When the aqueous cleavage of the Si-O bond of Si(OH)2-O in the ring Si(OH)2O(Si(OH)2O)3 (a cluster model of SiO2) by HF2⁻ (extra explicit waters: 3, etchant: 1 M, mechanism: associative) is calculated with PBE0-D3(BJ)/SMD//B3LYP-D4 (remark: this method missed its lab check; the change with temperature is unreliable), the log10 of the Eyring rate per bond in s⁻¹ (80 °C, 1 mol/L of etchant) is 4.7.
We ran ωB97M-V//r2SCAN+rVV10 on BuNH2 adsorbed on amorphous SiO2 with 4.1 F per nm² (non-dissociative adsorption, θ = 0.69 nm⁻²) (remark: not checked against measurements; distant slab atoms move, so it may depend on the cell's size; one small patch, and a learned potential made the glass; the surface is metastable, as it has a lower form) and found that its adsorption energy (negative if bound) is -0.97 eV.
We ran transition-state theory on ωB97M-V//r2SCAN+rVV10 on the reaction O-H* + Hf(NEtMe)4 → O-Hf(NEtMe)3* + HNEtMe (Hf(NEtMe)4 = tetrakis(ethylmethylamido)hafnium) at a full inhibitor layer of acetylacetone (enol) (bound by Hacac + OH* → C5H7O2* + H2O; 3.3 per nm²), less one molecule per cell, on a-HfO2 (6.7 OH/nm²) (A = 1.19 nm², P = 10 Pa) (remark: not checked against measurements; one patch of a glass that a learned potential made; with estimated vibrations) and found that its log10 of the reverse rate constant in s⁻¹ (250 °C) is 12.4 and its log10 of the reaction probability per collision (250 °C) is -17.2.
We ran RPBE on L12 HfIr3 and found that its lattice constant a is 3.9875 Å. Experimentally, it has a = 3.926 Å (diffraction).